We ran r2SCAN on bütschliite C2CaK2O6 and found that its ΔEf is -2.17 eV/atom.
We ran r2SCAN+U on CoCO3 (cobaltous carbonate) in R-3c, no. 167 and found that its largest altermagnetic band splitting is 0.33 eV, its average AM spin splitting is 0.050 eV and its altermagnetic (AM) stabilisation energy ΔE = min(E_non-AM) − min(EAM) is 2.6 meV per magnetic atom.
When TlLaHf2S6 in Pmn21 is calculated with r2SCAN+rVV10, the elastic shear modulus is 33 GPa and the Young's modulus is 83 GPa.
We ran PBE on UHgP in P63/mmc and found that its ΔEf is 0.04 eV/atom.
When C3Hf2NW2 in P63/mmc, no. 194 is calculated with PBE, the B0 is 308 GPa.
When Ba3SrO4 in I4/mmm is calculated with r2SCAN, the theoretical density is 5.77 g/cm³, the energy relative to competing phases is 24 meV/atom and the cohesive energy per atom is 5.20 eV/atom.
In the lab, Tm2O2S (P-3m1) shows a volume of 15.83 Å³/atom (diffraction). When Tm2O2S (thulium oxysulfide) in P-3m1, no. 164 is calculated with PBE, the volume is 15.8 A^3/atom.
When the Yb-Pd-Cu compound YbPdCu4 in F-43m, no. 216 is calculated with r2SCAN, the magnetic moment is 0.00 μ_B/atom.